DFT results

crystal; space group; system; experiment; theory; volume [Å³ per atom]
anti-Ruddlesden-Popper Ba4OSb2; I4/mmm; -; volume = 33.55 Å³/atom (diffraction); MACE-MPA-0+D3(BJ) (machine-learned potential); 35.8
CSiSn; P3m1; -; -; PBEsol; 17.2
Ge3LaRh; I4mm; (110) plane strained biaxially by -1.2%; -; PBEsol; 19.1
CaMgAsCl; Pmm2; -; -; PBE; 24.8